Computed values

compound	space group	system	theory	remark	result	lab value
Zn₂SiO₄-II	-	indium-for-silicon substitution (In_Si), 1 in 4	PBEsol	-	cell parameter a 7.053 Å; unit-cell parameter c 6.675 Å; doped-site bond distance d_avg, averaged over the 4 nearest neighbours 2.028 Å; atomic volume change ΔΩ/Ω0 4.809 %	-
H1 Li1	R-3m	neutral lithium vacancy (V_Li), under -2.4% of biaxial strain in the (111) plane, 54-atom cell, H-rich	PBE+D3(BJ)	doubtful: it includes the strain energy of another functional's geometry	defect formation energy 2.48 eV	-
W6C5	C2/m	(110) surface, 8.7 Å film	PBEsol	-	workfunction 4.44 eV	-
Sc3InGa2N6	Cm	Zn substituting for Ga (site 2 of 2), 1 in 4	RPBE	-	calculated width of the largest electronic gap close to EF 1.464 eV; calculated HOMO-LUMO gap 0.000 eV	-
GdInO3	C2/m	-	PBE	-	maximum atom-resolved spin moment 6.772 Bohr magnetons	-
ordered PdGe₀.₅Si₀.₅	Pmn2₁	(100) surface plane, 6.9 Å film	PBE	-	specific surface energy 1.15 J/m^2	-
YScN2	P4/mmm	(110) surface, 11.7 Å film	PBEsol	-	workfunction 3.26 eV	-
ordered Sb₂Se₀.₅S₂.₅	P2₁/m	-	PBE+D3	-	calculated width of the largest electronic gap close to EF 1.045 eV; calculated HOMO-LUMO gap 1.045 eV	-
As2 Ga3 P1	P3m1	neutral phosphorus vacancy (V_P), 24-atom cell	PBEsol	-	average nearest-neighbor outward relaxation at the defect site -0.172 Å; maximum displacement of a host atom from its unrelaxed position 0.643 Å	-
Al1 Hf2 Zr1	Pmm2	tantalum-for-hafnium substitution (Ta_Hf) (next to 4 Al, 6 Hf and 2 Zr), 1 in 16	r2SCAN	-	cell parameter a 3.138 Å; unit cell dimension b 4.971 Å; unit-cell parameter c 5.311 Å; doped-site bond distance d_avg, averaged over the 12 nearest neighbours 3.055 Å; atomic volume change ΔΩ/Ω0 -0.797 %	-
Al2 Ga4 N5 P1	P3m1	neutral gallium vacancy (V_Ga) (site 3 of 4), 36-atom cell, from the pure elements	r2SCAN	doubtful: it includes the strain energy of another functional's geometry	defect formation energy -0.03 eV	-
ordered Hf₀.₇₅Zr₀.₂₅O₂	P-42m	-	PBE0@PBE	-	calculated width of the largest electronic gap close to EF 7.132 eV; calculated HOMO-LUMO gap 7.132 eV	-
Mo2 Se6 W1	Cm	sulfur-for-selenium substitution (S_Se) (site 4 of 6), 1 in 18	PBE+rVV10L	-	calculated width of the largest electronic gap close to EF 0.755 eV; calculated HOMO-LUMO gap 0.755 eV	-
As1 Cr1 La1 S1	P4/nmm	-	HSE06	-	maximum atom-resolved spin moment 3.366 Bohr magnetons	-
ordered FeSe₀.₅Te₀.₅	Pmmn	(100) surface plane, 5.8 Å film	PBEsol	-	workfunction 4.65 eV	-
Al4 Li5	P-3m1	(11-20) surface plane, 8.9 Å film	PBE+D3(BJ)	-	density of states within about 0.2 eV of the Fermi energy 0.336 states/eV per atom	-
Ir1 O2	-	(001) surface slab, about 10 Å thick, with Sn for the outermost Ir	PBEsol	doubtful	thickness excluding van der Waals radii 8.105 Å	-
rutile GeO₂	P4₂/mnm	antimony-for-germanium substitution (Sb_Ge), 1 in 8	PBEsol	-	calculated width of the largest electronic gap close to EF 0.764 eV; calculated HOMO-LUMO gap 0.000 eV	undoped GeO2 (rutile, P42/mnm): band gap 4.68 eV (10 K, optical absorption)
rock-salt SnTe	Fm-3m	(110) surface, 9.1 Å film	MACE-MPA-0 (machine-learned potential)	-	specific surface energy 0.17 J/m^2	-
CsCl-type BeNi	-	-	r2SCAN	-	ΔHf -0.46 eV atom⁻¹	-
KCd4P3	R-3m	neutral P-on-Cd antisite (3-fold site), under -3% of biaxial strain in the (0001) plane, 32-atom cell	HSE06	doubtful	total spin moment per cell 0.250 Bohr magnetons; maximum atom-resolved spin moment 0.043 Bohr magnetons	-
Al1 B1 N2	-	atomically thin sheet	PBE	-	VBM depth below vacuum 5.29 eV	-
Al9 Ga3 N2 O16	P1	close pair	PBEsol	-	calculated width of the largest electronic gap close to EF 2.769 eV; calculated HOMO-LUMO gap 0.145 eV	-
Ge2 Ni1 Pd1	-	(100) surface slab, about 9 Å thick (on the ordered crystal's own axes), with Pt for the outermost Ni	LDA	-	density of states within about 0.2 eV of the Fermi energy 0.456 states/eV per atom	-